AuAg5 (P-62m), (10-10)-oriented surface, 17.1 Å thick layer by PBEsol -> surface formation energy 1.13 J/m2
monoclinic FeAsO4 (P21/c) by PBEsol (remark: not the ground state) -> atomic volume 12.6 Å3/atom [experiment: volume = 12.36 Å³/atom (diffraction)]
HfPdCuGa (F-43m), substitutional Zr on the Hf site (ZrHf), 1 out of 8 by r2SCAN -> lattice parameter along the a axis 6.276 Å, average nearest-neighbor distance at the 8-coordinate dopant site 2.744 Å, volume change per atom 0.233 %
Ag3CuAl2, (110)-cut slab, thickness: approx. 9 Å, indexing: ordered cell, substitution: Pt for outermost Ag by vdW-DF2 (remark: doubtful) -> DOS within ~0.2 eV of E_F 0.266 states/eV per atom